{"formula": "AgCuAl2", "sg": "Pmm2", "xc": "BEEF-vdW", "electronic density of states near the Fermi level (within about 0.2 eV) [states/eV per atom]": 0.212, "average Fermi velocity [10⁵ m/s]": 8.294}
{"formula": "tetragonal SnNiCa", "sg": "P4/nmm", "xc": "vdW-DF3-opt2", "electronic density of states near the Fermi level (within about 0.2 eV) [states/eV per atom]": 0.739}
{"formula": "tetragonal Al2RhZr", "sg": "P4/mmm", "xc": "LDA", "electronic density of states near the Fermi level (within about 0.2 eV) [states/eV per atom]": 0.607, "average Fermi velocity [10⁵ m/s]": 4.384}
{"formula": "tetragonal FeO", "sg": "P42/mmc", "xc": "r2SCAN", "remark": "not the ground state; doubtful: the cell isn't fully relaxed", "electronic density of states near the Fermi level (within about 0.2 eV) [states/eV per atom]": 0.606, "average Fermi velocity [10⁵ m/s]": 2.253, "degree of spin polarisation around EF [%]": -50.67, "maximum site-projected spin moment [Bohr magnetons]": 3.417, "experimental value": "FeO (Fm-3m): ordered moment 4.03 μB (for Fe, for the composition Fe₀.₉₉O, at 8 K, by neutron diffraction, on a powder)"}
{"formula": "tetragonal AgMgSr4", "sg": "P4/mmm", "xc": "HSE06", "electronic density of states near the Fermi level (within about 0.2 eV) [states/eV per atom]": 0.919}
{"formula": "rhombohedral Sb", "sg": "R-3m", "case": "under biaxial strain of -0.5% in the (11-20) plane", "xc": "LDA", "remark": "doubtful: the k-mesh, or the interpolation on it, may be too coarse", "electronic density of states near the Fermi level (within about 0.2 eV) [states/eV per atom]": 0.069}
{"formula": "PdAuSn", "sg": "F-43m", "xc": "revTPSS", "electronic density of states near the Fermi level (within about 0.2 eV) [states/eV per atom]": 0.465, "average Fermi velocity [10⁵ m/s]": 9.527}
{"formula": "HfZrS3Te", "sg": "P3m1", "case": "-0.75% biaxial strain in the (0001) plane", "xc": "r2SCAN+D3(BJ)", "electronic density of states near the Fermi level (within about 0.2 eV) [states/eV per atom]": 0.198, "energy relative to the unstrained structure [meV per atom]": 1.278, "average in-plane stress (σxx + σyy)/2 (tensile > 0) [GPa]": -1.038}
{"formula": "HfNbPd", "sg": "P4/nmm", "xc": "SCAN", "electronic density of states near the Fermi level (within about 0.2 eV) [states/eV per atom]": 0.716}
{"formula": "monoclinic CoY2Ge3", "sg": "Cm", "xc": "r2SCAN+rVV10", "electronic density of states near the Fermi level (within about 0.2 eV) [states/eV per atom]": 0.512}
{"formula": "RuNi2Zn3", "sg": "P4/mmm", "xc": "HSE06", "electronic density of states near the Fermi level (within about 0.2 eV) [states/eV per atom]": 0.518}
{"formula": "cubic InZnPtTi", "sg": "F-43m", "case": "cell parameters taken from TiNiZnIn", "xc": "BEEF-vdW", "remark": "doubtful: the average over energy may be far from the value at the Fermi level itself, and can even change the other way", "electronic density of states near the Fermi level (within about 0.2 eV) [states/eV per atom]": 0.572}